- Ga7Te10 (R32), -1.2% uniaxial strain along [1-100]: GGA-PBEsol average volume per atom 30.5 Å³ per atom [lab value: unstrained Ga7Te10 (R32): volume = 31.10 Å³/atom (diffraction)]
- Nb2O5 (Cmmm): PET-OMAD-S (machine-learned potential) average volume per atom 13.8 Å³ per atom [lab value: Nb2O5 (C2/c): volume = 11.91 Å³/atom (diffraction)]
- AuCu3-type In3Y: vdW-DF-cx average volume per atom 24.2 Å³ per atom [lab value: volume = 24.33 Å³/atom (diffraction)]
- orthorhombic MnVZr (Imma): GGA-PBE average volume per atom 15.4 Å³ per atom
- tetragonal NbTaCN (P4/mmm), -2.4% (100) biaxial strain: r²SCAN average volume per atom 10.6 Å³ per atom
- orthorhombic LiC (Immm), +2.4% (001) biaxial strain: PBE+D3 average volume per atom 11.9 Å³ per atom [lab value: unstrained LiC (Immm): volume = 11.99 Å³/atom (diffraction)]
- Sn6As3I2Cl (C2/m), at 0.5 GPa: GGA-PBE average volume per atom 30.1 Å³ per atom
- C54 TiSi2 (Fddd), at 12 GPa: GGA-PBE average volume per atom 13.2 Å³ per atom [lab value: TiSi2 (Fddd) at ambient pressure: volume = 14.14 Å³/atom (diffraction)]
- tetragonal Ga3As2Sb (I-4m2): PET-OMAD-S (machine-learned potential) average volume per atom 24.6 Å³ per atom
- tetragonal NbAs (I4_1md): GGA-PBE average volume per atom 17.7 Å³ per atom [lab value: volume = 17.39 Å³/atom (diffraction)]
- In2AlAs3 (Imm2): MACE-MPA-0 (machine-learned potential) average volume per atom 27.4 Å³ per atom
- trigonal Zn6Te5S (P31m): Stillinger-Weber (force field) average volume per atom 26.8 Å³ per atom
- cotunnite-type BaF2: r²SCAN average volume per atom 17.9 Å³ per atom [lab value: BaF2 (Fm-3m): volume = 19.86 Å³/atom (diffraction)]
- CsCl-type AuLi (Pm-3m): AM05 average volume per atom 14.6 Å³ per atom
- α-PbO2-type SnO2 (Pbcn): r²SCAN average volume per atom 11.9 Å³ per atom [lab value: SnO2 (P42/mnm): volume = 11.92 Å³/atom (diffraction)]
- rock-salt SnTe (Fm-3m): GGA-PBEsol average volume per atom 31.1 Å³ per atom [lab value: volume = 31.55 Å³/atom (diffraction)]
- YAl3O6 (R3): MACE-MPA-0 (machine-learned potential) average volume per atom 9.9 Å³ per atom
- Mg6CuSn (Amm2), +3% biaxial strain in the (001) plane: GGA-PBE average volume per atom 21.8 Å³ per atom
- MnFe2 (Fmmm): GGA-PBE average volume per atom 11.2 Å³ per atom
- cubic Ti2PbSrO6 (Fm-3m): GGA-PBE average volume per atom 12.4 Å³ per atom
- kochkarite (PbBi4Te7) (P-3m1), +0.75% biaxial strain in the (0001) plane: GFN1-xTB (tight binding) average volume per atom 30.4 Å³ per atom
- TaGe2 (P6222): GGA-PBEsol average volume per atom 15.8 Å³ per atom [lab value: volume = 15.79 Å³/atom (diffraction)]
- trigonal ZnCd2S2Se (P3m1), uniaxial strain ε = +1.2% along [11-20]: SevenNet-0 (machine-learned potential) average volume per atom 25.4 Å³ per atom
- orthorhombic SnZnCu2S4 (Pmn2_1): PBE+D3 average volume per atom 19.8 Å³ per atom [lab value: SnZnCu2S4 (I-4): volume = 20.02 Å³/atom (293 K, diffraction)]